| formula | space group | case | experiment | method | remark | result |
|---|---|---|---|---|---|---|
| Ti₅Sr₂Ba₃O₁₅ | C2/m, monoclinic | using the r²SCAN-relaxed structure | Ba0.6Sr0.4TiO3 (alloy, Pm-3m): optical gap 3.1 eV (ceramic, UV-vis absorption) | r²SCAN with independent particles and HSE06's gap, where absorption reaches 1 per μm | by direct transitions alone, 0.23 eV above the indirect gap | calculated optical band gap 3.49 eV |
| zero-dimensional perovskite PbCs₄Br₆ | - | lattice parameters and atomic positions from r2SCAN+rVV10 | optical gap 3.6 eV (powder, 295 K, diffuse reflectance) | PBE0 | - | calculated smallest direct gap 5.42 eV |
| chalcopyrite SnCdP₂ | I-42d, tetragonal | - | a = 5.9, c = 11.513 Å (X-ray diffraction) | DFT-PBE | - | cell length a 5.979 Å; unit-cell parameter c 11.723 Å |
| MAX-phase Ti₂GeC | - | - | bulk modulus 211 GPa (MAX phase) | optB86b-vdW | - | bulk modulus 163 GPa |
| PbVO2(SeO3)F | Pbca | - | volume 14.46 Å³/atom (293 K, diffraction) | LAK | - | average volume per atom 14.8 Å³ per atom |
| defect chalcopyrite CdGa2S4 | I-4 | - | a = 5.536, c = 10.16 Å (defect chalcopyrite, powder, 300 K, X-ray diffraction) | r²SCANh | - | cell length a 5.594 Å; unit-cell parameter c 10.194 Å |
| zinc blende GaP | F-43m, cubic | - | volume 20.24 Å³/atom (diffraction) | HSEsol | - | average volume per atom 19.9 Å³ per atom |
| orthorhombic perovskite AlScO₃ | - | - | - | MS2 | - | elastic constant C33 405 GPa; elastic constant C44 125 GPa; elastic constant C66 166 GPa |
| K₂Si₂O₅ | Cc, monoclinic | - | - | optB86b-vdW | - | calculated smallest direct gap 4.47 eV |
| kagome metal Bi₅Ti₃Cs | - | - | - | r²SCAN+rVV10, Reuss's bound at 300 K | - | bulk modulus 20 GPa |
| YK₃F₆ | P2₁/c, monoclinic | - | - | r²SCANh | - | calculated smallest direct gap 8.53 eV |
| Ni3Sn-type Al₃La | P6₃/mmc, hexagonal | - | a = 6.662, c = 4.609 Å (powder, X-ray diffraction) | DFT (r2SCAN) | - | cell length a 6.740 Å; unit-cell parameter c 4.574 Å |
| Ti₂Na₂As₂O | I4/mmm, tetragonal | - | - | AM05 | - | magnetization M 0.00 μB/atom |
| rock salt EuO | - | - | a = 5.142 Å (NaCl type, 298 K) | LAK | - | cell length a 5.123 Å |
| rock salt HfN | Fm-3m, cubic | - | shear modulus 202 GPa (cubic), Young's modulus 498 GPa (rock salt, orientation average from single-crystal elastic constants), Poisson's ratio 0.25 (cubic), C11 679 GPa (rock salt), C12 119 GPa (295 K, neutron scattering) | revPBE+D3 | - | orientation-averaged shear modulus G 164 GPa; aggregate Young's modulus 411 GPa; polycrystalline Poisson's ratio ν 0.254; elastic constant C11 630 GPa; elastic constant C12 103 GPa; elastic constant C13 103 GPa |
| Pt₅Se₄ | P2₁/c, monoclinic | - | formation enthalpy -58 kcal/mol (298 K) | OFR2 | - | E_f -0.35 eV atom⁻¹ |
| 3C-SiC | F-43m | - | volume 10.35 Å³/atom (diffraction) | PBE0 | - | average volume per atom 10.3 Å³ per atom |
| MnB₄ | P2₁/c, monoclinic | - | - | revTPSS | - | magnetization M 0.00 μB/atom |
| MoCdTeO₆ | P-42₁m, tetragonal | - | a = 5.286, c = 9.066 Å (293 K, diffraction) | BLYP | - | cell length a 5.410 Å; unit-cell parameter c 9.900 Å |
| cubic Laves phase Co₂Hf | - | - | volume 13.68 Å³/atom (diffraction) | MACE-MPA-0 (a learned potential that was trained on PBE), at its own relaxed structure and not DFT's | - | average volume per atom 13.6 Å³ per atom |
| NdB6 | Pm-3m | - | C44 59 GPa (single crystal, 200 K, ultrasonic) | DFT (r2SCAN) | - | elastic constant C33 485 GPa; elastic constant C44 74.3 GPa; elastic constant C66 74.3 GPa |
| cooperite (PtS) | - | using the r²SCAN-relaxed structure | band gap 0.64 eV (thermal gap) | B3LYP | - | calculated electronic band gap 2.03 eV |
| orthorhombic ScLaO₃ | - | using the r²SCAN-relaxed structure | band gap 6.0 eV (onset of optical conductivity) | r²SCAN0 | - | calculated smallest direct gap 7.00 eV |
| AlB2-type CrB₂ | - | - | ordered moment 0.5 μB (hexagonal C32 (AlB2-type), single crystal, for Cr, neutron scattering) | r²SCANh | - | spin magnetic moment of Cr 2.29 μB |